potassium zinc fluoride fluoroperovskite | PBE | static dielectric constant 10; vs experiment: static permittivity 8.6 (single crystal, infrared reflectivity at room temperature)
NbPtS4 (P2/m) | LDA | volume 18 Å³ per atom
C₂Hf₃N₆Nb₅ (Amm2, orthorhombic), (001)-plane biaxial strain: +2%, cell clamped out of plane | PET-OMAD-S (machine-learned potential) | energy relative to the unstrained cell 17.32 meV/atom | mean in-plane stress, positive in tension 12.10 GPa
BiGaMn₆ (P6̄m2, hexagonal), +1.6% [0001] uniaxial strain, lateral dimensions fixed | PBE | magnetic moment 1.4 μB per atom
CoNiSi₃V (R3m, rhombohedral) | PET-OMat-S (machine-learned potential) | elastic constant C44 64.55 GPa | Poisson's ratio (Hill average) 0.312 | longitudinal speed of sound in a polycrystal 6.898 km/s | transverse speed of sound in a polycrystal 3.606 km/s | elastic Debye temperature 508.1 K
PbB2GeO6 (R-3), -0.5% biaxial strain in the (0001) plane | CHGNet 0.3.0 (machine-learned potential) | volume 12 Å³ per atom
BaSrTi₂O₆ (BST50) (Fm3̄m, cubic), +3% [111] uniaxial strain, lateral dimensions fixed | PBEsol | energy relative to the unstrained cell 11.12 meV/atom | uniaxial stress, positive in tension 9.509 GPa
ordered Ga₁.₅Al₀.₅O₃ (R3, rhombohedral), biaxial ε∥ = +1.5%, (0001) plane | PBE | strain normal to the (0001) plane -0.946 %
ordered Ga₀.₅Al₀.₅N (Pmn2₁, orthorhombic) | WC | electron effective mass 0.24 electron masses
InAlSb2 (R3m) | RPBE | energy relative to the F-43m structure 0.13 meV/atom
W4SSe6Te (Cm), -0.75% biaxial strain in the (100) plane | HSE06@PBE | calculated band gap 1.3 eV
NaTaO₃ (sodium tantalate) (R3c, rhombohedral) | LAK | formation energy -3.0 eV per atom; vs experiment: NaTaO3 (orthorhombic perovskite, Pnma): formation enthalpy -1378 kJ/mol, or -2.856 eV/atom (powder, 298 K, oxide melt solution calorimetry with thermochemical cycle)
rock-salt SrSe (Fm-3m), at 2 GPa | PBE | volume 30 Å³ per atom; vs experiment: SrSe (Fm-3m) at ambient pressure: volume 30.23 Å³/atom (diffraction)
BiClHg₂ (R3m, rhombohedral), pressurized to 0.5 GPa | PBE | volume 37 Å³ per atom
Ba₂O₆PbTi (Fm3̄m, cubic) | PBEsol | volume 14 Å³ per atom
ClH₂LiO (Cmcm, orthorhombic), biaxial ε∥ = +1.5%, (100) plane | r2SCAN | energy relative to the unstrained cell 0.888 meV/atom | mean in-plane stress, positive in tension 0.845 GPa
Hf2ZrNbN4 (P-6m2) | r2SCAN | volume 11 Å³ per atom
Al₄AsIn₂PSb₄ (P3m1, trigonal), shear strain of +3.38% between the [11̄00] and [112̄0] directions | r2SCAN (remark: doubtful: it includes the strain energy of another functional's geometry) | energy relative to the unstrained cell 2.888 meV/atom
ordered InSe₀.₅S₀.₅ (P6̄m2, hexagonal), biaxial ε∥ = +1.6%, (0001) plane | PBE+D3 | volume 29 Å³ per atom
GeSiTe₈Zr₂ (Pmmm, orthorhombic) | PET-OMat-S (machine-learned potential) | volume 32 Å³ per atom
marcasite-type ruthenium diarsenide (Pnnm, orthorhombic) | PET-MAD-S 1.6 (machine-learned potential) | volume 17 Å³ per atom; vs experiment: volume 16.61 Å³/atom (diffraction)
VReS4, sheet, on the lattice of MoReS4 | PW91 | ionization energy 5.6 eV
Cl₄Na₂Ni (I4₁/amd, tetragonal) | PBEsol | formation energy -1.2 eV per atom
Na₂Nb₄O₁₁ (C2/m, monoclinic) | r2SCAN+rVV10 (remark: doubtful) | electron effective mass 1.43 electron masses
Ga3AsSb2 (P3m1), +1.2% uniaxial strain along [1-100] | PET-MAD-S 1.6 (machine-learned potential) | energy relative to the unstrained cell 1.024 meV/atom | uniaxial stress, positive in tension 1.011 GPa
AsMnPd₂ (Fm3̄m, cubic) | MACE-MPA-0 (machine-learned potential) | volume 16 Å³ per atom
ordered InP₀.₅As₀.₅ (P4̄m2, tetragonal), +1% axial strain in the [001] direction | GFN1-xTB (tight binding) | energy relative to the unstrained cell 0.316 meV/atom | uniaxial stress, positive in tension 0.377 GPa
CN₂Ti₃ (P2₁/m, monoclinic), (001)-plane biaxial strain: -3%, cell clamped out of plane | GFN1-xTB (tight binding) | energy relative to the unstrained cell 31.09 meV/atom | mean in-plane stress, positive in tension -19.67 GPa
Ta2Se5 (Pbam) | LDA | volume 27 Å³ per atom
ordered Cd₀.₅Zn₀.₅S (P4̄m2, tetragonal), pressurized to 3 GPa | PBEsol | volume 21 Å³ per atom
Ag₃CuNi₂Sn₂ (Pm, monoclinic) | LDA (remark: doubtful: it includes the strain energy of another functional's geometry) | formation energy 0.0 eV per atom
NbO₄Zr (P2₁2₁2, orthorhombic) | PBEsol (remark: doubtful: a missing or small moment may come from starting with too little spin, or none) | density of states within about 0.4 eV of the Fermi level 0.482 states/eV per atom